In2Ga2PSb3 in R3m; HSE06 hybrid DFT; calculated E_gap 0.00 eV
C30H36Br2N2O4 in P-1; r²SCAN+D3(BJ) (remark: doubtful: the cell isn't fully relaxed); V/N 9.2 Å³/atom [experiment: volume 9.52 Å³/atom (153 K, diffraction)]
lutetium copper silicide LuCu2Si in Cmcm; GGA-PBEsol; E_form -0.48 eV per atom
lithium barium niobium oxide Li2BaNb2O7 in I4/mmm; r2SCAN meta-GGA; electron effective mass 0.45 m₀